Calculated properties

compound, symmetry, case, theory, remark, maximum zone-center phonon frequency (no LO-TO splitting) [cm-1], experimental value
Ag3Pt2Y, "Imm2, orthorhombic", -, PBEsol, without LO-TO splitting, 286, -
MgCdTe2, P-4m2, +3% biaxial strain in the (001) plane, r2SCAN, without LO-TO splitting, 241, -
LaNi2Ga2, I4/mmm, -, PBEsol, without LO-TO splitting, 248, -
Ca6GeO8, Fm-3m, -, r2SCAN, without LO-TO splitting, 532, -
In2Ba3O6, "I4/mmm, tetragonal", +2% biaxial strain in the (110) plane, r2SCAN, without LO-TO splitting, 539, -
ThTeF2, "Pmmn, orthorhombic", -0.8% uniaxial strain along [001], PBEsol, without LO-TO splitting, 384, -
BN, "F-43m, cubic", +3.6% uniaxial strain along [001], AM05, without LO-TO splitting, 1028, "unstrained BN (zinc blende (cubic), F-43m): highest zone-centre phonon = 1056 cm⁻¹ (Raman scattering)"
In5P2AsBi2, "R3m, rhombohedral", on the lattice of In5P2AsSb2, PBEsol, without LO-TO splitting, 319, -
RuIr5, Cmmm, "+3% biaxial strain in the (001) plane, other dimensions held", SevenNet-l3i5 (machine-learned potential), without LO-TO splitting, 203, -
Al2In2AsSb3, "P-4m2, tetragonal", -, rev-vdW-DF2, without LO-TO splitting, 319, -
ZnPd3, "Pm-3m, cubic", -, HISS, without LO-TO splitting, 222, -
Li4KNBr2, "R-3m, rhombohedral", -, MACE-MPA-0 (machine-learned potential), without LO-TO splitting, 684, -
Ba2Ag2SeTeH2, P4mm, -, HISS+SOC, without LO-TO splitting, 832, -
PtSr2TeO6, "C2/m, monoclinic", -, PET-OMAD-S (machine-learned potential), without LO-TO splitting, 674, -
SbPO2F6, P-1, -, HSE06+D3(BJ), without LO-TO splitting, 1238, -
Al2O3, P63/mmc, -, r2SCAN, without LO-TO splitting, 858, "Al2O3 (corundum, R-3c): highest zone-centre phonon = 751 cm⁻¹ (ceramic, Raman backscattering)"
Hg2Cd2MgS5, "R3m, rhombohedral", -, r2SCAN, without LO-TO splitting, 362, -
TiNH, "F-43m, cubic", -, r2SCAN, without LO-TO splitting, 1132, -
AgNiZn2, P4/mmm, on the lattice of RhNiZn2, PET-OMat-S (machine-learned potential), without LO-TO splitting, 263, -
BaSe3, "P-42_1m, tetragonal", +1.2% uniaxial strain along [100], PBEsol, without LO-TO splitting, 242, -
Y2SH4, "R-3m, rhombohedral", -, LDA, without LO-TO splitting, 1292, -
Zr2Hf2O, "P4/mmm, tetragonal", -, PBEsol, without LO-TO splitting, 466, -
AgCaSb, "P6_3mc, hexagonal", -, PET-OMAD-S (machine-learned potential), without LO-TO splitting, 213, -
CoFeTa4, "I422, tetragonal", -, PET-OMat-S (machine-learned potential), without LO-TO splitting, 288, -